Calculations on Sr$_3$MnO in Pm$\bar{3}$m, #221 with PBEsol yield a cell volume per atom of 27 Å^3/atom.
With r2SCAN+rVV10, we obtain for YPdGeSi in Cmcm, #63 a density of electronic states g(E) within roughly 0.2 eV on either side of the Fermi level of 0.280 states/eV per atom.
Calculations on MoAu$_5$ in Cmmm, #65 (using the MoRh$_5$ cell parameters) with r2SCAN yield a polycrystalline longitudinal elastic wave velocity v$_l$ of 5.223 km/s, an isotropic aggregate V$_S$ of 1.946 km/s and a θ$_D$^el of 273.1 K.
Calculations on Hf$_5$Ge$_3$ in P6$_3$/mcm, #193 ((0001) biaxial strain, ε$_∥$ = -1.5%, ε$_⊥$ = 0) with PBEsol yield a density of electronic states g(E) within roughly 0.4 eV on either side of the Fermi level of 0.492 states/eV per atom, a strain energy E$_s$ of 10.92 meV atom⁻¹ and a mean in-plane stress σ$_∥$ (positive = tensile) of -6.348 GPa.
Calculations on NaMnSnO4 in Cmcm with r2SCAN yield a magnetization M of 0.6 μB per atom.
With Stillinger-Weber (force field), we obtain for Cd$_3$Zn$_5$S$_6$Te$_2$ in P3m1, #156 a cell volume per atom of 24 Å^3/atom.
With MACE-MPA-0 (machine-learned potential), we obtain for CaLa$_2$ZrO$_6$ in R$\bar{3}$, #148 a formation energy from the elements of -3.5 eV/atom.
With MS2, we obtain for Y4GaAlN6 in C2/m an average electron effective mass of 0.33 m0.
With PBEsol, we obtain for La4Zn2Ga in R-3m a single-crystal elastic constant C33 of 85.87 GPa, a single-crystal elastic constant C44 of 12.70 GPa, a ν (Hill average) of 0.354, a polycrystalline longitudinal elastic wave velocity v$_l$ of 3.052 km/s, an isotropic aggregate V$_S$ of 1.452 km/s and a θ$_D$^el of 161.4 K.
Calculations on MnCrAl6 in P4/mmm with MACE-MPA-0 (machine-learned potential) yield a lowest optical phonon frequency at Γ (imaginary shown as negative) of 130.0 cm-1.
With WC, we obtain for NaLi2CrF6 in R-3 (remark: doubtful) a reciprocal of the direction-averaged inverse hole effective mass of 9.033 m0.
With r2SCAN+D3(BJ), we obtain for TaSn$_2$Se$_4$Te$_2$ in P3m1, #156 a cell volume per atom of 27 Å^3/atom.
Calculations on γ-PbGe$_4$O$_9$ (uniaxial strain ∥ [100]: +1.2%) with r2SCAN yield a longest Ge bond length in the first coordination shell of 1.937 Å and a mean transverse normal strain of -0.344 %.
With QSGW, we obtain for BaAl$_2$TiO$_6$ in R32, #155 a computed min. direct gap of 4.291 eV.
Calculations on Zn4NiAuGa2 in P4/mmm with PBEsol yield a computed energy band gap of 0.0 eV.
With PET-OMAD-S (machine-learned potential), we obtain for Sr$_2$Mg$_2$SiSn in P2$_1$/m, #11 (remark: without LO-TO splitting) a top zone-centre optical mode of 270 cm-1.
Calculations on LiPtPd2 in P4/mmm (on the lattice of MgPtPd2) with PBEsol yield a single-crystal elastic constant C13 of 98.16 GPa, a single-crystal elastic constant C33 of 166.2 GPa, a single-crystal elastic constant C44 of 72.15 GPa, a ν (Hill average) of 0.309, a polycrystalline longitudinal elastic wave velocity v$_l$ of 3.949 km/s and an isotropic aggregate V$_S$ of 2.078 km/s.
With HSE06, we obtain for V$_2$SnO$_6$ in P$\bar{3}$1m, #162 (FM) a maximum atom-resolved spin moment of 0.984 μB.
With LDA, we obtain for FeIr$_2$Ga$_3$ in P4/mmm, #123 a density of electronic states g(E) within roughly 0.2 eV on either side of the Fermi level of 0.418 states/eV per atom.
With SevenNet-l3i5 (machine-learned potential), we obtain for Ca$_2$Ag$_7$AuP$_4$ in Pm, #6 (under biaxial strain of -2.4% in the (001) plane) a cell volume per atom of 19 Å^3/atom.
Experiment gives IrGe (Pnma) a volume of 15.37 Å³/atom (diffraction). With r2SCAN, we obtain for IrGe in P2$_1$3, #198 a cell volume per atom of 15 Å^3/atom.
Calculations on H$_5$PCl$_2$ in Imm2, #44 with SevenNet-l3i5+D3(BJ) (machine-learned potential) yield a lowest optical phonon frequency at Γ (imaginary shown as negative) of 56.27 cm-1.
Calculations on ReNi$_7$ in Fm$\bar{3}$m, #225 with TM yield a density of electronic states g(E) within roughly 0.2 eV on either side of the Fermi level of 1.407 states/eV per atom, a spin polarization near the Fermi level of -27.03 % and a maximum atom-resolved spin moment of 0.801 μB.
As measured, Fe2C (χ, C2/c) at ambient pressure has a saturation moment per atom of 1.17 μB. Calculations on Fe$_2$C in I4/mcm, #140 (under 8 GPa) with BLYP yield a magnetization M of 1.1 μB per atom.
With rVV10, we obtain for BTe3O3F15 in P63/m (-1.5% biaxial strain in the (0001) plane) a computed energy band gap of 3.4 eV.
Calculations on V2MoTiN4 in P-6m2 with r2SCAN+rVV10 yield a cell volume per atom of 9 Å^3/atom.
Calculations on V$_2$B in I4/mcm, #140 with r2SCAN yield a lattice parameter along the a axis of 5.333 Å, a lattice constant c of 4.401 Å, a ρ$_{calc}$ of 5.980 g cm⁻³ and an average distance from each atom to its closest neighbor of 2.251 Å.
Calculations on Mg$_2$Be$_2$ZnTe$_5$ in R3m, #160 with r2SCAN yield a cell volume per atom of 23 Å^3/atom.
With GW (G0W0@PBE), we obtain for Ca$_2$AsI in P3m1, #156 (sheared by +1.12% between the [0001] and [1$\bar{1}$00] axes) a computed energy band gap of 2.9 eV.
With WC, we obtain for CuNb$_2$Sb$_3$ in P$\bar{4}$m2, #115 a density of electronic states g(E) within roughly 0.2 eV on either side of the Fermi level of 0.576 states/eV per atom.
Calculations on InN ((0001) biaxial strain, ε$_∥$ = +2.25%, ε$_⊥$ = 0) with r2SCAN yield an average distance from each atom to its closest neighbor of 2.198 Å, a minimum first-shell coordination distance d$_{min}$ of In of 2.198 Å and a longest In bond length in the first coordination shell of 2.200 Å.
Calculations on Ba$_2$UMnS$_6$ in Fm$\bar{3}$m, #225 with HISS yield a magnetization M of 0.5 μB per atom.